Ba6Mg2In(001) surface (Fmmm), 9.1 Å thick film / r²SCAN+SOC (remark: doubtful: it includes the strain energy of another functional's geometry) / surface energy: 0.37 J m-2
TiV3 (Fm-3m) / SCAN / density of states N(E) averaged over approximately E_F ± 0.4 eV: 1.737 states/eV per atom
Ta2Mo2S7Te (P3m1), neutral Mo vacancy (site 2 of 2), 36-atom cell / r²SCAN+rVV10 / density of states N(E) averaged over approximately E_F ± 0.4 eV: 0.420 states/eV per atom
Ba5Ta4O15 (P-3m1), Sn substituting for Ta (3-fold site), 1 in 4 / r²SCAN+D3(BJ) / net spin magnetic moment per cell: 1 μB / maximum spin magnetic moment on a single atom: 0.331 μB
LiGaSSe (Cc) / DFT (PBEsol) / average volume per atom: 21.3 Å³/atom
Y3Fe2B2N3 (I4/mmm), neutral vacancy on the boron sublattice, 50-atom host supercell, chemical potentials taken from the elemental phases / PET-OMat-S (machine-learned potential) / defect formation enthalpy ΔH_f: 2.92 eV
Mg4Ag3Ge(11-20) surface (R-3m), 11.6 Å thick film / DFT (LDA) / work function: 3.92 eV
Mg2Al2Se3Te2 (P-3m1), neutral Se vacancy (4-fold site), 36-atom cell / r²SCAN+D3(BJ) (remark: doubtful: the result may have an error that comes from the set-up or the analysis) / mean radial displacement of the defect's first coordination shell (positive outward): -0.748 angstrom
ZnVO3(001) surface (P-1), 5.0 Å thick film / MS1 / maximum spin magnetic moment on a single atom: 1.000 μB
Zr4N(110) surface (Cmce), 8.4 Å thick film / DFT (LDA) (remark: doubtful: it includes the strain energy of another functional's geometry) / surface energy: 2.51 J m-2
Zn5S4Te(100) surface (I-4), 17.4 Å thick film / HISS (remark: doubtful: it includes the strain energy of another functional's geometry) / surface energy: 0.95 J m-2
RbLiTe (P4/nmm) / DFT (LDA) / orientationally averaged effective hole mass (harmonic average): 0.681 m_e
PbO2 (Pnma), tellurium substituting for lead, 1/8 substitution / OFR2 / density of states N(E) averaged over approximately E_F ± 0.4 eV: 0.129 states/eV per atom
K7TaAs4 (Pmn2_1), neutral vacancy on the arsenic sublattice (8-fold site), 24-atom host supercell, chemical potentials taken from the elemental phases / DFT (r2SCAN) / defect formation enthalpy ΔH_f: 3.72 eV
In8Te3Se4S (P3m1), Br substituting for Se (site 3 of 4), 1 in 12 / r²SCAN+D3(BJ) (remark: doubtful) / theoretical largest E_g near the Fermi energy: 0.229 eV
Ni3InAl2(101) surface (P4/mmm), 11.1 Å thick film / hybrid DFT (HSE06) / work function: 4.17 eV
FeCuO3(0001) surface (R-3), 18.2 Å thick film / DFT (PBEsol) (remark: not the ground state) / surface energy: 0.52 J m-2
V6Mo2Mn(001) surface (C2/m), 18.9 Å thick film / hybrid DFT (HSE06) / density of states N(E) averaged over approximately E_F ± 0.2 eV: 0.752 states/eV per atom
CaLa4Te5(100) surface (I4/mmm), 9.0 Å thick film / HISS / density of states N(E) averaged over approximately E_F ± 0.2 eV: 0.509 states/eV per atom
Zr5V2C2N5 (P1), neutral vacancy on the nitrogen sublattice (site 5 of 5), periodic cell with 28 atoms / DFT (PBEsol) (remark: doubtful: the cells may differ in a second way, such as a distortion that only some of them made, so their differences needn't come from the stated change) / density of states N(E) averaged over approximately E_F ± 0.4 eV: 0.391 states/eV per atom
MnCoGe (P6_3/mmc) / DFT (PBEsol) / density of states N(E) averaged over approximately E_F ± 0.4 eV: 0.789 states/eV per atom / spin polarisation of the electronic states near the Fermi level: -11.98 % / maximum spin magnetic moment on a single atom: 2.502 μB; vs measured: ordered moment 2.4 μB (hexagonal Ni2In-type, for Mn, NMR)
Ga3Al2N4P (Cm) / DFT (r2SCAN) / theoretical largest E_g near the Fermi energy: 0.795 eV / theoretical energy of the lowest unoccupied state relative to the highest occupied state: 0.795 eV
FeVO4-IV(001) surface, 4.8 Å thick film / DFT (PBEsol) (remark: not the ground state) / IP: 6.92 eV
AgInSe2 (Pna2_1) / PET-OMat-S (machine-learned potential) / average volume per atom: 29.0 Å³/atom; vs measured: AgInSe2 (I-42d): volume 27.27 Å³/atom (diffraction)